DFT results

## SiPBr (Ima2), +3% uniaxial strain along [001], other dimensions held
r2SCAN+D3(BJ) results
computed minimum direct band gap: 1.513 eV

## In2SeS (P-6m2)
DFT (LDA) results
ΔEf: -0.57 eV per atom

## WN (P6_3/mmc, #194)
DFT-r2SCAN results
electronic density of states near the Fermi level (within about 0.2 eV): 0.384 states/eV per atom
Fermi-surface average of vF: 8.303 10⁵ m/s

## ordered W0.5Mo0.5O3 (Pm, #6), under biaxial strain of +1% in the (001) plane
rev-vdW-DF2 results
computed minimum direct band gap: 2.434 eV

## GaN
DFT-PBEsol results
static dielectric constant: 10.4
experimental value: static permittivity 9 (300 K)

## marcasite FeTe2 (Pnnm)
PET-OMat-S (machine-learned potential) results
remark: without LO-TO splitting
ω_max(Γ): 257 cm^-1

## pyrochlore Ti2La2O7 (Fd-3m, #227), under biaxial strain of +3% in the (001) plane
DFT-r2SCAN results
cell volume per atom: 13.3 Å³/atom
experimental value: unstrained Ti2La2O7 (P21): volume 12.65 Å³/atom (diffraction)

## GeSi2N4 (Cc, #9), under biaxial strain of -2% in the (001) plane
MACE-MPA-0 (machine-learned potential) results
cell volume per atom: 10.1 Å³/atom

## InBaP (I4_1md, #109)
DFT-PBE results
computed band gap Eg: 0.00 eV

## Cu2InGaO4 (P-3m1), -1.2% biaxial strain in the (0001) plane
DFT-PBE results
strain energy: 2.336 meV atom⁻¹
half-trace of the in-plane stress tensor (compression negative): -2.511 GPa

## MnF2, 2D form
DFT-r2SCAN results
electron affinity (EA): 3.05 eV

## ZnFe10MgO16 (Cm, #8)
PBE+U results
highest spin moment of any atom: 4.300 Bohr magnetons

## CSi3O8 (C2/m, #12)
DFT-PBEsol results
mean C-site bond distance (CN = 6): 1.694 Å

## H2NiO2 (P-3m1, #164), 0.5 GPa
rev-vdW-DF2 results
lowest zone-center optical phonon frequency (negative if imaginary): 317.2 cm^-1

## CO2 (P6222), at 9 GPa
HSE06@PBE results
computed band gap Eg: 8.90 eV

## Ga2YSc2N5 (R3m, #160)
DFT-PBEsol results
cell volume per atom: 11.1 Å³/atom

## ordered ZnSe0.5Te0.5 (P2, #3), under biaxial strain of +1.2% in the (100) plane
DFT-PBEsol results
maximum first-shell bond length around tellurium: 2.683 Å
lattice strain perpendicular to the (100) planes: -1.027 %

## ScInZn3O6 (R3m, #160), same cell size and shape as Zn3InAlO6
DFT-PBE results
avg. NN distance rNN: 1.968 Å
mean Sc-site bond distance (CN = 5): 1.985 Å

## orthorhombic CuLa2O4
SCAN results
computed band gap Eg: 0.00 eV

## Sn2TiZrS8 (C2/m, #12), -3.6% equibiaxial strain in (001), other strain components zero
HSE03 results
computed minimum direct band gap: 0.727 eV

## GaIn2PSb2 (I-4m2, #119)
PET-OMAD-S (machine-learned potential) results
remark: without LO-TO splitting
ω_max(Γ): 284 cm^-1

## Sn5C7Si4 (P3m1, #156)
MACE-MPA-0 (machine-learned potential) results
cell volume per atom: 14.7 Å³/atom

## PtMoK4F12 (R-3m, #166)
PET-OMat-S (machine-learned potential) results
remark: without LO-TO splitting
ω_max(Γ): 593 cm^-1

## GeSi3 (P3m1), -1.2% biaxial strain in the (0001) plane
Tersoff (force field) results
remark: without LO-TO splitting
ω_max(Γ): 533 cm^-1
experimental value: Si0.75Ge0.25 (diamond-type random alloy, Fd-3m): highest zone-centre phonon 502 cm⁻¹ (film, 300 K, Raman scattering)

## GaIn5N6 (P-6m2)
PET-OMat-S (machine-learned potential) results
lowest zone-center optical phonon frequency (negative if imaginary): -173.0 cm^-1

## NaAgO (F-43m)
DFT-PBEsol results
cell volume per atom: 14.7 Å³/atom
experimental value: NaAgO (I-4m2): volume 17.37 Å³/atom (diffraction)

## AuIr6Fe (P4/mmm, #123)
MACE-MPA-0 (machine-learned potential) results
remark: without LO-TO splitting
ω_max(Γ): 195 cm^-1

## Ni3PdSi4 (Pm, #6)
GFN1-xTB (tight binding) results
remark: doubtful: it relaxed to a cell whose proportions differ from the given one's by over 8%
lowest zone-center optical phonon frequency (negative if imaginary): 70.45 cm^-1

## Mg3PAs (Cmme), -1.2% uniaxial strain along [001]
PET-OMAD-S+D3(BJ) (machine-learned potential) results
cell volume per atom: 21.3 Å³/atom

## Mg7La (P4/mmm), +1% biaxial strain in the (001) plane
PBE+SOC results
electronic DOS g(EF): 0.547 states/eV per atom

## NiSi2 (Fm-3m)
r2SCAN+rVV10 results
ΔEf: -0.37 eV per atom
experimental value: formation enthalpy -86.5 kJ/mol (298 K)

## GaInO3 (R3c, #161)
WC results
computed minimum direct band gap: 1.740 eV
experimental value: GaInO3 (β-Ga2O3 type, C2/m): band gap 3.3 eV (approximate)